When Pb5SnSe6 (space group P-3m1) ((11-20)-plane biaxial strain: +3%) is calculated with HSE06, the lattice parameter a is 4.418 Å, the unit cell dimension c is 21.93 Å, the calculated density is 7.487 g/cm3, the mean nearest-neighbor separation is 3.080 Å, the distance from tin to the closest atom in its first coordination shell is 3.038 Å and the maximum distance from Sn to its first-shell neighbors is 3.122 Å.
In the lab, C18H8N4O2 (C2/m) shows a = 10.591, b = 16.035, c = 3.802 Å (296 K, X-ray diffraction, on the paper's own axes). When C18H8N4O2 (space group C2/m) is calculated with HSE06+D3, the lattice parameter a is 10.42 Å, the b is 15.92 Å, the unit cell dimension c is 3.823 Å, the calculated density is 1.644 g/cm3, the mean nearest-neighbor separation is 1.199 Å and the conventional-cell β is 95.83 degrees.
When Ni2Cu (space group Immm) is calculated with r2SCAN, the lattice parameter a is 2.481 Å, the b is 3.500 Å, the unit cell dimension c is 7.457 Å, the calculated density is 9.279 g/cm3 and the mean nearest-neighbor separation is 2.466 Å.
When Ca2PtO4 (space group Cmmm) (at 12 GPa) is calculated with HSE06, the lattice parameter a is 6.522 Å, the b is 8.959 Å, the unit cell dimension c is 3.151 Å, the calculated density is 6.119 g/cm3, the mean nearest-neighbor separation is 2.097 Å and the distance from platinum to the closest atom in its first coordination shell is 2.028 Å.
We ran r2SCAN on Ga2Al2AsSb3 (space group C2) and found that its lattice parameter a is 13.49 Å, its b is 6.040 Å, its unit cell dimension c is 6.039 Å, its calculated density is 4.781 g/cm3, its mean nearest-neighbor separation is 2.549 Å and its conventional-cell β is 116.6 degrees.
When Mn3Cr5Fe3Si5 (space group R3m) ((0001)-plane biaxial strain: -3%) is calculated with r2SCAN (remark: doubtful), the lattice parameter a is 7.868 Å, the unit cell dimension c is 10.14 Å, the calculated density is 6.717 g/cm3, the mean nearest-neighbor separation is 2.384 Å, the distance from silicon to the closest atom in its first coordination shell is 2.325 Å and the maximum distance from Si to its first-shell neighbors is 2.934 Å.
We ran r2SCAN on Ga4NP2As (space group Cm) (+3% uniaxial strain along [001]) and found that its lattice parameter a is 12.24 Å, its b is 3.703 Å, its unit cell dimension c is 6.661 Å, its calculated density is 4.803 g/cm3, its mean nearest-neighbor separation is 2.189 Å and its distance from nitrogen to the closest atom in its first coordination shell is 1.981 Å.
When ScPS4 (space group P-1) (-0.75% biaxial strain in the (001) plane) is calculated with r²SCAN+D3(BJ), the lattice parameter a is 6.141 Å, the b is 6.385 Å, the unit cell dimension c is 6.676 Å, the calculated density is 2.625 g/cm3, the mean nearest-neighbor separation is 2.114 Å and the distance from phosphorus to the closest atom in its first coordination shell is 1.995 Å.
We ran r2SCAN on HfNb3In2 (space group P1) ((001)-plane biaxial strain: -2%) and found that its lattice parameter a is 5.776 Å, its b is 5.780 Å, its unit cell dimension c is 7.367 Å, its calculated density is 9.878 g/cm3, its mean nearest-neighbor separation is 2.862 Å and its distance from hafnium to the closest atom in its first coordination shell is 2.878 Å.
We ran rev-vdW-DF2 on Hf3Ti2Se9Te (space group P3m1) (pressurized to 1.5 GPa) and found that its lattice parameter a is 3.648 Å, its unit cell dimension c is 30.16 Å, its calculated density is 7.022 g/cm3, its mean nearest-neighbor separation is 2.629 Å, its distance from titanium to the closest atom in its first coordination shell is 2.533 Å and its maximum distance from Ti to its first-shell neighbors is 2.788 Å.
We ran r2SCAN on BaSrNi2Sn2 (space group Cm) and found that its lattice parameter a is 12.48 Å, its b is 4.418 Å, its unit cell dimension c is 5.867 Å, its calculated density is 6.048 g/cm3, its mean nearest-neighbor separation is 2.666 Å and its conventional-cell β is 100.2 degrees.
When Y2WMoGe2C (space group Cm) (+3% uniaxial strain along [001]) is calculated with r2SCAN, the lattice parameter a is 11.20 Å, the b is 3.800 Å, the unit cell dimension c is 7.377 Å, the calculated density is 7.952 g/cm3, the mean nearest-neighbor separation is 2.341 Å and the distance from germanium to the closest atom in its first coordination shell is 2.568 Å.
When C8H10P2 (space group P2_1/c) (pressurized to 2 GPa) is calculated with r²SCAN+D3(BJ), the lattice parameter a is 6.199 Å, the b is 7.182 Å, the unit cell dimension c is 9.046 Å, the calculated density is 1.493 g/cm3, the mean nearest-neighbor separation is 1.174 Å and the distance from hydrogen to the closest atom in its first coordination shell is 1.091 Å.
When HfZr2S3Te3 (space group Cm) (pressurized to 3 GPa) is calculated with r²SCAN+D3(BJ), the lattice parameter a is 19.39 Å, the b is 3.716 Å, the unit cell dimension c is 6.218 Å, the calculated density is 6.243 g/cm3, the mean nearest-neighbor separation is 2.625 Å and the distance from hafnium to the closest atom in its first coordination shell is 2.466 Å.
We ran r2SCAN on LaAg2O4 (space group I4_1/a) ((001)-plane biaxial strain: -0.75%) and found that its lattice parameter a is 6.039 Å, its unit cell dimension c is 10.47 Å, its calculated density is 7.282 g/cm3, its mean nearest-neighbor separation is 2.121 Å, its distance from silver to the closest atom in its first coordination shell is 2.055 Å and its maximum distance from Ag to its first-shell neighbors is 2.080 Å.
We ran r²SCAN+rVV10 on Sn2Te3 (space group R-3m) and found that its lattice parameter a is 4.232 Å, its unit cell dimension c is 30.83 Å, its calculated density is 6.461 g/cm3, its mean nearest-neighbor separation is 2.995 Å, its distance from tin to the closest atom in its first coordination shell is 2.959 Å and its maximum distance from Sn to its first-shell neighbors is 3.136 Å.
We ran r2SCAN on Ti3MoCo2Si3 (space group Amm2) (+2% biaxial strain in the (001) plane) and found that its lattice parameter a is 3.515 Å, its b is 10.98 Å, its unit cell dimension c is 6.450 Å, its calculated density is 5.892 g/cm3, its mean nearest-neighbor separation is 2.432 Å and its distance from cobalt to the closest atom in its first coordination shell is 2.312 Å.
When NiWO4 (P2/c) is measured, a = 4.599, b = 5.661, c = 4.907 Å (powder, on the paper's own axes). We ran HSE06 on wolframite NiWO4 (+4.5% [010] uniaxial strain) and found that its lattice parameter a is 4.543 Å, its b is 5.929 Å, its unit cell dimension c is 4.866 Å, its calculated density is 7.768 g/cm3, its mean nearest-neighbor separation is 1.869 Å and its distance from oxygen to the closest atom in its first coordination shell is 1.798 Å.
When Sc2Hf5ZrN8 (space group I4/mmm) is calculated with r2SCAN, the lattice parameter a is 6.387 Å, the unit cell dimension c is 9.031 Å, the calculated density is 10.69 g/cm3, the mean nearest-neighbor separation is 2.244 Å, the distance from scandium to the closest atom in its first coordination shell is 2.258 Å and the maximum distance from Sc to its first-shell neighbors is 2.258 Å.
When SrBi3Fe3TiO12 (space group R3) is calculated with HSE06, the lattice parameter a is 5.577 Å, the unit cell dimension c is 27.82 Å, the calculated density is 7.457 g/cm3 and the mean nearest-neighbor separation is 2.002 Å.
We ran r2SCAN on SrTiH4 (space group R-3m) (pressurized to 8 GPa) and found that its lattice parameter a is 3.387 Å, its unit cell dimension c is 17.61 Å, its calculated density is 3.973 g/cm3, its mean nearest-neighbor separation is 1.953 Å, its distance from hydrogen to the closest atom in its first coordination shell is 1.817 Å and its maximum distance from H to its first-shell neighbors is 2.480 Å.
We ran r2SCAN on CuGeF6 (space group P-1) and found that its lattice parameter a is 4.822 Å, its b is 4.926 Å, its unit cell dimension c is 5.174 Å, its calculated density is 4.471 g/cm3 and its mean nearest-neighbor separation is 1.821 Å.
We ran r2SCAN on TaCoNi2 (space group Amm2) and found that its lattice parameter a is 4.149 Å, its b is 5.185 Å, its unit cell dimension c is 8.815 Å, its calculated density is 12.51 g/cm3, its mean nearest-neighbor separation is 2.481 Å and its distance from nickel to the closest atom in its first coordination shell is 2.460 Å.
When CaAuZn2Ge (space group I4mm) is calculated with PBEsol, the lattice parameter a is 4.129 Å, the unit cell dimension c is 11.08 Å, the calculated density is 7.742 g/cm3 and the mean nearest-neighbor separation is 2.645 Å.
When LiTlTiF6 (space group P312) (+1.5% biaxial strain in the (0001) plane) is calculated with HSE06, the lattice parameter a is 5.354 Å, the unit cell dimension c is 6.028 Å, the calculated density is 4.141 g/cm3, the mean nearest-neighbor separation is 2.006 Å, the distance from thallium to the closest atom in its first coordination shell is 2.845 Å and the maximum distance from Tl to its first-shell neighbors is 2.845 Å.
When VTe2 (space group P63mc) is calculated with rev-vdW-DF2, the lattice parameter a is 3.583 Å, the unit cell dimension c is 13.57 Å, the calculated density is 6.740 g/cm3, the mean nearest-neighbor separation is 2.695 Å, the distance from tellurium to the closest atom in its first coordination shell is 2.694 Å and the maximum distance from Te to its first-shell neighbors is 2.697 Å.
We ran PBEsol on RhLi7 (space group Fm-3m) and found that its lattice parameter a is 7.857 Å, its calculated density is 2.074 g/cm3 and its mean nearest-neighbor separation is 2.778 Å.
We ran r²SCAN+D3(BJ) on Zr3S2Se2Te2 (space group P3m1) (P3m1 ordered phase, 33% dissimilar pairs) and found that its lattice parameter a is 3.803 Å, its unit cell dimension c is 18.90 Å, its calculated density is 5.267 g/cm3 and its mean nearest-neighbor separation is 2.679 Å.
We ran HSE06+D3 on C5H4N2O3Se2 (space group P-1) (pressurized to 6 GPa) and found that its lattice parameter a is 5.646 Å, its b is 7.137 Å, its unit cell dimension c is 8.488 Å, its calculated density is 3.181 g/cm3, its mean nearest-neighbor separation is 1.246 Å and its distance from carbon to the closest atom in its first coordination shell is 1.217 Å.
When VMo2Si3C6 (space group P3m1) is calculated with r2SCAN, the lattice parameter a is 3.126 Å, the unit cell dimension c is 15.98 Å, the calculated density is 4.900 g/cm3, the mean nearest-neighbor separation is 1.919 Å, the distance from silicon to the closest atom in its first coordination shell is 1.891 Å and the maximum distance from Si to its first-shell neighbors is 1.919 Å.
When Sc3InN (Pm-3m) is measured, a = 4.45 Å (powder). We ran r2SCAN on antiperovskite Sc3InN and found that its lattice parameter a is 4.463 Å, its calculated density is 4.925 g/cm3, its mean nearest-neighbor separation is 2.417 Å, its distance from scandium to the closest atom in its first coordination shell is 2.232 Å and its maximum distance from Sc to its first-shell neighbors is 2.232 Å.
We ran r2SCAN on CaFeBi2O6 (space group R3) and found that its lattice parameter a is 5.683 Å, its unit cell dimension c is 14.17 Å, its calculated density is 7.666 g/cm3 and its mean nearest-neighbor separation is 2.021 Å.